Simulation summary

At the r2SCAN level, ordered Hf0.25Zr0.75Ta0.5Nb0.5Ge (C2) shows a computed band gap of 0.00 eV. At the r2SCAN level, manganese monogermanide (P2_13) (remark: without LO-TO splitting) shows a top optical phonon of 285 cm⁻¹. At the PBEsol level, NaBeAs (P4/nmm) shows a volume of 17.1 Å³ per atom. As measured, NaBeAs (P63/mmc) has a volume of 18.85 Å³/atom (diffraction). According to TM, BaRhNiGa2 (I-4m2) has a density of states within about 0.2 eV of the Fermi level of 0.403 states/eV per atom.